DFT results

AgLiTa2O6 [Cmmm] (at 4 GPa) was studied in PBE, where its average electron effective mass equals 0.42 m0.
Ga6Al2TeSe7 [P3m1] (-0.5% biaxial strain in the (10-10) plane) was studied in LDA (remark: doubtful), where its average electron effective mass equals 0.12 m0.
orthorhombic BaSnHf<sub>2</sub>O<sub>6</sub> [Pmm2, #25] (biaxially strained by -0.8% in the (001) plane) was studied in r2SCAN (remark: doubtful), where its average electron effective mass equals 0.94 m0.
monoclinic WMoS<sub>4</sub> [C2/m, #12] was studied in r²SCAN+rVV10 (remark: doubtful), where its average electron effective mass equals 0.56 m0.
Within LDA, Ge2SSe [Pmn21] is found to have an average electron effective mass of 0.20 m0.
Within PBEsol, rhombohedral Y<sub>2</sub>In<sub>2</sub>AlN<sub>5</sub> [R-3m, #166] is found to have an average electron effective mass of 0.38 m0.
hexagonal InGaN<sub>2</sub> [P6<sub>3</sub>mc, #186] (at p = 6 GPa) was studied in rSCAN, where its average electron effective mass equals 0.11 m0.
rhombohedral PbY<sub>2</sub>ZrO<sub>6</sub> [R32, #155] was studied in PBE, where its average electron effective mass equals 0.95 m0.
Within r2SCAN, tetragonal Ca<sub>2</sub>ZnO<sub>2</sub>Cl<sub>2</sub> [I4/mmm, #139] is found to have an average electron effective mass of 0.79 m0.
Within WC, trigonal TiSiC<sub>2</sub> [P3m1, #156] is found to have an average electron effective mass of 0.91 m0.
When SrTiO3 (Pm-3m) is measured, the electron mass is 1.5 mₑ (a cyclotron mass, at a low temperature, by quantum oscillations, on electron-doped single crystals). SrTiO3 [P4mm] (-0.8% biaxial strain in the (001) plane) was studied in r2SCAN, where its average electron effective mass equals 0.61 m0.
Within rSCAN, cubic potassium hexabromoselenate(IV) [Fm-3m, #225] ([110] axis strained uniaxially by +1%) (remark: doubtful) is found to have an average electron effective mass of 0.36 m0.
Within LDA, trigonal B<sub>3</sub>PSb<sub>2</sub> [P3m1, #156] (biaxially strained by +1% in the (0001) plane) is found to have an average electron effective mass of 0.35 m0.
In the lab, AgBr (Fm-3m) shows an electron mass of 0.288 m_e (rocksalt, polaron mass, cyclotron resonance). Within LDA, rock salt silver monobromide is found to have an average electron effective mass of 0.18 m0.
Within r2SCAN, orthorhombic Ga<sub>2</sub>AlPAs<sub>2</sub> [Imm2, #44] is found to have an average electron effective mass of 0.12 m0.
Within r2SCAN, hexagonal La<sub>2</sub>YAlO<sub>6</sub> [P-6m2, #187] (with the lattice vectors of La<sub>2</sub>ScAlO<sub>6</sub>) is found to have an average electron effective mass of 0.77 m0.